DFT results

Compound	Space group	System	Functional	Remark	Result	experiment
cesium lead iodide dibromide (CsPbIBr2)	#123	-	r2SCAN	-	unit-cell parameter a 5.942 angstrom; lattice constant c 6.350 angstrom; mass density 4.642 g/cm3; nearest-neighbor distance averaged over all atoms 3.258 angstrom	-
manganese(II) selenide (MnSe)	#194	at 16 GPa	r2SCAN	not the ground state; doubtful: it relaxed to a cell whose proportions differ from the given one's by over 8%	volume per atom 16.9 A^3/atom	MnSe (P63mc) at ambient pressure: volume = 24.70 Å³/atom (diffraction)
Cu5Al3	#187	-	EAM (force field)	-	bulk modulus B0 104 GPa	-
half-Heusler LiZnAs	F-43m	-	r2SCAN+D3(BJ)	-	conduction-band effective mass 0.09 m_e	-